- Hg7In32CrSe24 [#1], (1-10) slab: r2SCAN+rVV10 surface energy 0.42 J/m²
- In24TaV7O56 [#42]: r2SCAN volume 12.1 Å³ per atom
- HfTi2N2 [#71]: r2SCAN bulk modulus 213 GPa
- Sc3GeN [#127], (111) slab: r2SCAN surface energy 1.50 J/m²
- Ni5RhIn3Pb3 [Pmm2]: r2SCAN volume 18.2 Å³ per atom
- HgBeTe2 [#122]: r2SCAN density 6.85 g/cm³, energy above competing phases 19 meV/atom, cohesive energy 2.51 eV/atom
- Y2Ge2O7 [#14]: r2SCAN+rVV10 net magnetic moment 0.00 μB per atom
- MoSi2-type Hf2Cu [#139]: r2SCAN+rVV10 density 12.71 g/cm³, energy above competing phases -41 meV/atom, cohesive energy 5.99 eV/atom, states at Fermi level 0.47 per eV per atom
- In2TeSe [#187], (0001) slab: r2SCAN+rVV10 (remark: from the mean of two unlike faces) semilocal electron affinity 4.57 eV, semilocal ionisation energy 4.98 eV
- Cs2NiAs2 [#63], neutral Ni vacancy: r2SCAN change of the net moment by a vacancy 0.00 μB
- GaAlSb2 [I-42d]: r2SCAN+rVV10 volume 28.8 Å³ per atom
- TbNi2P2 [I4/mmm], (001) surface, no spin: r2SCAN surface energy 1.48 J/m²
- CdZn7O8 [#8]: the study of doping limits (r2SCAN, against HSE06's band edges) n-type doping limit below the conduction-band bottom -1.58 eV, p-type doping limit above the valence-band top 0.15 eV
- In3AlAs4 [#215]: HSE06 calculated band gap 1.04 eV
- Pt2Bi3Te [#164]: r2SCAN+D4 bulk modulus 53 GPa
- Bi3RuO7 [#20]: r2SCAN formation energy -1.24 eV per atom
- SrSiO3 [#2], Cd interstitial: r2SCAN binding energy of one added Cd atom -3.08 eV, volume that one added Cd atom takes up 26.1 Å³, change of the cell's net moment with one Cd atom added 0.00 μB
- Zn3V2TeO10 [#14]: HSE06 calculated least direct gap 4.27 eV
- LiCd2InTe4 [#121], (110) slab: r2SCAN+rVV10 surface energy 0.40 J/m²
- ScCd3 [#194], (10-10) slab: r2SCAN work function 4.15 eV
- Sn11ReO24 [#47]: HSEsol volume 11.7 Å³ per atom
- PdTe [#84], (100) slab: r2SCAN surface energy 0.51 J/m²
- ScSb [Pm-3m]: r2SCAN formation energy -0.67 eV per atom [experimental value: ScSb (Fm-3m): formation enthalpy -224 kJ/mol (298 K, direct synthesis calorimetry)]
- Ba18Sr35ZnO54 [P1]: r2SCAN volume 18.4 Å³ per atom
- Zn5SeS4 [#119]: r2SCAN bulk modulus 76 GPa
- CaScSb [#139]: r2SCAN+rVV10 volume 27.4 Å³ per atom
- Ta3S2 [Aem2]: r2SCAN bulk modulus 129 GPa
- Bi16Ni7TiO48 [#12]: r2SCAN+U calculated band gap 0.00 eV
- olivine-type LiMnAsO4: r2SCAN+U bulk modulus 83 GPa
- NiS2O6F2 [R-3]: r2SCAN+U+rVV10 exfoliation energy 12.62 meV/Å²
- Ti5VFe4 [#123]: r2SCAN volume 13.3 Å³ per atom
- BiZrO4 [#2]: r2SCAN+D4 calculated band gap 1.34 eV